First-principles data

[SevenNet-l3i5 (machine-learned potential)] CsCl-type LiAg [Pm-3m]: volume = 16 Å³/atom; vs experiment: volume = 15.90 Å³/atom (diffraction)
[PET-OMat-S (machine-learned potential)] Fe3Co2Ni [P4/mmm]: volume = 11 Å³/atom